- MgInAlS4 (space group I-4): r²SCAN+rVV10 average volume per atom 23.6 Å^3/atom
- Ga4Ge2As4H5BrCl4 (space group P3m1): r²SCAN calculated Kane energy parameter of the lowest vertical band-to-band transition 0.54 eV
- Na2ScIn3Te6 (space group R-3m): r²SCAN+rVV10 net magnetic moment μ 0.00 μ_B/atom
- GaGeAsSe (space group P63mc), wavelength: 580, thickness: 500, diameter: 5, bias: 0, gap: HSE06, bands: semilocal: AMSET (on r²SCAN's bands) electron mobility in the photodiode 425.0 cm²/(V s), μp in the photodiode 260.6 cm²/(V s)
- zinc-blende GaN (space group F-43m), temperature: 300, grain: 1: r²SCAN lattice thermal conductivity along [001] at 300 K obtained by solving the BTE with r2SCAN force constants 224.05 W/(m·K) [expt.: GaN (P63mc): thermal conductivity = 200 W/(m K) (along c)]
- BeWN2 (space group P63mc): r²SCAN elastic shear modulus 195 GPa, Young's modulus E 483 GPa
- hexagonal Li2O2: rev-vdW-DF2 average volume per atom 8.1 Å^3/atom [expt.: volume = 8.47 Å³/atom (diffraction)]
- SrC3H (space group P-3m1): r²SCAN bulk modulus B 110 GPa
- chalcopyrite AgFeSe2: r²SCAN maximum local magnetic moment 3.45 μ_B, saturation magnetic polarisation Js 0.00 T, ferromagnetic stabilization energy relative to the lowest competing magnetic order -432 meV per magnetic atom
- CaTa3ON5 (space group Iba2): HSE06, of the electrons alone, at long wavelengths double refraction 0.095, real part of the refractive index 2.791
- MgZnSe4 (space group P21/c): HSE calculated energy gap 1.93 eV
- Sr3Ge2N2 (space group P21/m): r²SCAN+rVV10 bulk modulus B 57 GPa
- CaY3O2N2 (space group C2/m): r²SCAN absolute reflectance anisotropy between polarizations at 633 nm 38 points, average interband ε2 from 800 to 2500 nm 1.8, ⟨σ_abs⟩/V over the 700–1350 nm band for a small sphere in H₂O 43.3 μm² per μm³, ⟨σ_abs⟩/V over the 400–700 nm band for a small sphere in H₂O 5.8 μm² per μm³
- NdTiSbO6 (space group P312): r²SCANh (remark: 4f levels left out) calculated lowest direct bandgap 4.64 eV, calculated band gap with SOC 4.43 eV
- MgGa2S4 (space group R-3m): HSE06+D3 formation energy per atom -1.08 eV atom⁻¹
- Sc2SiBSe (space group P-6m2), spin-orbit: if heavy: r²SCAN electrical resistivity due to phonon scattering at 300 K in the direction of highest conductivity (r²SCAN plus any spin-orbit coupling correction) 13.81 micro-ohm cm, r2SCAN electrical resistivity anisotropy ratio (max/min, including any SOC correction) 10.69, resistivity due to phonon scattering at 77 K, calculated with Ziman's formula 1.47 micro-ohm cm, temperature coefficient of the phonon-limited resistivity at 300 K (r2SCAN, with any spin-orbit correction) 0.435 % per K, electron transport relaxation time τtr at 300 K (Drude model, r2SCAN, incl. any SOC correction) 15.5 fs, bare plasma frequency from the r2SCAN functional, after any correction for spin-orbit effects 3.99 eV
- PbCuCrS3 (space group Pnma): r²SCAN+rVV10 crystallographic density Dx 6.19 g/cm³, E_coh 4.07 eV atom⁻¹
- HgCdSn2P4 (space group I-4): r²SCAN+rVV10 calculated energy gap 0.41 eV
- TcPt2 (space group P-3m1): optB86b-vdW net magnetic moment μ 0.00 μ_B/atom
- WBSe3 (space group P-3m1), carriers: holes: full matrix elements in PBEsol, on HSE06's bands hole mobility μh (full matrix elements) 390 cm²/(V s)
- Pr22ThOs7Tl4 (space group P63mc): r²SCAN formation energy per atom -0.22 eV atom⁻¹
- Y5Ga2Pb13 (space group Pm): r²SCAN crystallographic density Dx 9.89 g/cm³, decomposition energy (negative if stable) 49 meV atom⁻¹, E_coh 3.52 eV atom⁻¹, total DOS at the Fermi energy 0.54 per eV per atom
- half-Heusler ScNiSb: r²SCAN net magnetic moment μ 0.00 μ_B/atom
- Ca2SnGeTe4 (space group Cm): HSE calculated energy gap 0.80 eV